formula; symmetry; case; functional; remark; result; experiment
CrB-type HfAl; Cmcm; -; LDA (VWN); -; "mean density of states in a window of roughly ±0.2 eV centred on EF 0.581 states/eV per atom; average Fermi velocity 4.579 10⁵ m/s"; -
CuBiOTe; P4/nmm; -; optB88-vdW; -; mean density of states in a window of roughly ±0.2 eV centred on EF 0.078 states/eV per atom; -
Cu2NiSn intermetallic; Pm; shear strain of +4.5% between the [001] and [010] directions; LDA; -; "mean density of states in a window of roughly ±0.2 eV centred on EF 0.429 states/eV per atom; E(ε) − E(0) 4.365 meV atom⁻¹; shearing stress 2.429 GPa"; -
Ga2AlNAs2; P3m1; -; WC; -; mean density of states in a window of roughly ±0.2 eV centred on EF 0.074 states/eV per atom; -
MnPTe3; C2/m; (001) in-plane biaxial strain of -2%; vdW-DF; -; "mean density of states in a window of roughly ±0.2 eV centred on EF 0.392 states/eV per atom; highest spin moment of any atom 2.721 μ_B"; -
Ru (ruthenium); -; -; WC; -; "mean density of states in a window of roughly ±0.2 eV centred on EF 0.800 states/eV per atom; average Fermi velocity 6.539 10⁵ m/s"; -
YZrCl2 (yttrium zirconium chloride); -; 2D slab, biaxial strain ε∥ = +1.2%; r²SCAN; -; "mean density of states in a window of roughly ±0.2 eV centred on EF 0.755 states/eV per atom; E(ε) − E(0) 2.666 meV atom⁻¹; average in-plane stress (tensile positive) 1.299 N/m"; -
WGeSi; Cmcm; +2% biaxial strain in (010), no Poisson relaxation; GGA-PBE; doubtful; mean density of states in a window of roughly ±0.2 eV centred on EF 0.180 states/eV per atom; -
SmRuSi (samarium ruthenium silicide); P4/nmm; -; GGA-PBE; -; "mean density of states in a window of roughly ±0.2 eV centred on EF 2.663 states/eV per atom; spin polarization ratio near the Fermi energy 86.77 %; highest spin moment of any atom 5.498 μ_B"; -
C15 ZrFe2; -; -; GGA-PBEsol; -; "mean density of states in a window of roughly ±0.2 eV centred on EF 0.871 states/eV per atom; spin polarization ratio near the Fermi energy -14.93 %; Voigt–Reuss–Hill shear modulus 74.44 GPa; Hill Young's modulus EH 195.6 GPa; C11 251.7 GPa; C12 136.7 GPa"; shear modulus = 75.6 GPa (C15 Laves, polycrystal, corrected for porosity, ultrasonic pulse-echo), Young's modulus = 186 GPa (polycrystal, sound velocities)
YZr intermetallic; P-6m2; -; GGA-PBEsol; -; "mean density of states in a window of roughly ±0.2 eV centred on EF 1.502 states/eV per atom; average Fermi velocity 2.604 10⁵ m/s"; -
Cd2CrGe2 (cadmium chromium germanide); Imm2; in the unit cell of Hg2CrGe2; GGA-PBE; -; "mean density of states in a window of roughly ±0.2 eV centred on EF 0.373 states/eV per atom; spin polarization ratio near the Fermi energy 22.43 %; highest spin moment of any atom 3.592 μ_B"; -
SnGe7Si2; R3m; +2.25% biaxial strain in (0001), no Poisson relaxation; vdW-DF; doubtful; mean density of states in a window of roughly ±0.2 eV centred on EF 0.034 states/eV per atom; -
Li2Ag4ZnPb intermetallic; R-3m; -; RPBE+D3+SOC; -; mean density of states in a window of roughly ±0.2 eV centred on EF 0.276 states/eV per atom; -
CoPt2NiSi2 (cobalt platinum nickel silicide); R3m; at a pressure of 6 GPa; GGA-PBEsol; -; mean density of states in a window of roughly ±0.2 eV centred on EF 0.639 states/eV per atom; -
Ti4C3N; Pm-3m; (001) in-plane biaxial strain of -1.6%; GGA-PBE; -; mean density of states in a window of roughly ±0.2 eV centred on EF 0.215 states/eV per atom; -